First-principles data

With PBEsol, we obtain for Ag2S (P21/m) a volume of 19.4 Å³ per atom. As measured, Ag2S (P21/c) has a volume of 18.93 Å³/atom (diffraction).
With MACE-MPA-0 (machine-learned potential), we obtain for Cu2ScAl3O8 (R-3m) a volume of 10.3 Å³ per atom.